DFT-r2SCAN predicts that CeNiBiH2 in P63/mmc has a DOS at the Fermi level (SOC included) of 0.13 per eV per atom. DFT-r2SCAN gives Y3ScS6 in Pnnm a mh* (∥ b) of 0.34 mₑ, a hole effective mass along the c axis of 1.2 mₑ and an effective hole mass parallel to a of 1.3 mₑ. DFT-r2SCAN predicts that MgCuAu14 in P4/mmm has an average QTAIM atomic volume of Mg of 5.5 Å³, an average QTAIM atomic volume of Cu of 11.7 Å³ and an average QTAIM atomic volume of Au of 18.3 Å³. r2SCAN+rVV10 predicts that C18H21N in P-1 has a Vzz(N) of -8.09 ×10²¹ V/m², an EFG asymmetry parameter η at the N site of 0.07, a magnitude of e²qQ/h at the N site of 4.00 MHz and a highest nuclear quadrupole resonance frequency of nitrogen of 3.07 MHz. DFT-r2SCAN predicts that Ca3Pt2Sn7 in Cmmm has an average volume per atom of 25.6 Å³/atom. r2SCAN+rVV10 gives claudetite (As2O3) in P21/c a formation energy of -1.20 eV/atom. Experimentally, it has a formation enthalpy of -1309.6 kJ/mol for As4O6 (monoclinic, 298 K). r2SCAN+U shifted to the HSE06 gap gives AgCoF3 in C2/m an index of refraction at 589 nm for light polarized 31° from the c-axis of 1.66, a refractive index along the b axis at 589 nm of 1.67 and a n (λ = 589 nm, E at 20° to a) of 1.75. r2SCAN+rVV10 predicts that Sr2InSnSe5 in Cmc21 has an average QTAIM atomic volume of Sr of 19.6 Å³, an average QTAIM atomic volume of In of 19.5 Å³, an average QTAIM atomic volume of Sn of 20.8 Å³ and an average QTAIM atomic volume of Se of 33.6 Å³. r2SCAN+U+rVV10 gives monoclinic chromium triiodide a Cr local moment of 3.18 Bohr magnetons. When CrI3 (R-3) is measured, the ordered moment is 3 μB (for Cr, 4 K, neutron powder diffraction). DFT-r2SCAN predicts that Sr3Al2VO9 in P-3m1 has a N(EF) of 0.22 per eV per atom. DFT-r2SCAN gives NaScV2O7 in C2 an average volume per atom of 13.6 Å³/atom. DFT-HSE06 gives Rb2CdZn2Se4 in C2/m a calculated bandgap energy of 2.34 eV.